Calculated properties

We ran PBE on a RuW(11-20) slab (No. 166) (4.1 Å thick film) and found that its density of electronic states g(E) within roughly 0.2 eV on either side of the Fermi level is 0.994 states/eV per atom. When 1T-titanium(IV) sulfide is calculated with PBE+D3(BJ) (remark: doubtful), the density of electronic states g(E) within roughly 0.4 eV on either side of the Fermi level is 0.215 states/eV per atom. We ran EAM (force field) on a FeCo(11-20) slab (No. 166) (5.0 Å thick film) and found that its surface formation energy is 2.02 J/m2. We ran PBEsol on the (010) surface of TiAl2 (Cmmm) (18.1 Å film) and found that its average nearest-neighbor distance is 2.709 angstrom, its separation of the film's two opposite outermost atomic planes is 16.29 angstrom and its minimum distance between any two atoms is 2.663 angstrom. We ran PBEsol on h-BN-type magnesia (remark: doubtful: it includes the strain energy of another functional's geometry) and found that its E_f is -2.72 eV per atom. In the lab, MgO (Fm-3m) shows a formation enthalpy of -602 kJ/mol (298 K). We ran PBE on a CdSiN2(11-20) slab (No. 160) (6.3 Å thick film) and found that its CBM depth below vacuum is 4.49 eV. When the (001) surface of NaO3Cl (P21/m) (18.7 Å film) is calculated with PBEsol, the surface formation energy is 0.10 J/m2. We ran PBE on SnMn3 (No. 194) and found that its largest local spin magnetic moment μ_spin is 1.690 μ_B. In experiments on SnMn3 (P63/mmc), the ordered moment is 3 μB (hexagonal, AB-stacked breathing kagome, for Mn, neutron diffraction). We ran r2SCAN+rVV10 on a neutral Zr interstitial in ZrSnS4 (P-3m1) (24-atom cell, from the pure elements) (remark: doubtful: it includes the strain energy of another functional's geometry) and found that its formation energy is -2.06 eV. When a freestanding sheet of ordered W0.5Mo0.5Se1.5Te0.5 (No. 12) (1L) is calculated with PBE (remark: doubtful: it includes the strain energy of another functional's geometry), the E_f is -0.46 eV per atom. When the (111) surface of fluorite-type SrCl2 (Fm-3m) (12.0 Å film) is calculated with r2SCAN+rVV10+SOC, the CBM depth below vacuum is 1.69 eV. When the (11-20) surface of YScAl2N4 (R-3m) (4.7 Å film) is calculated with PBE, the CBM depth below vacuum is 3.06 eV.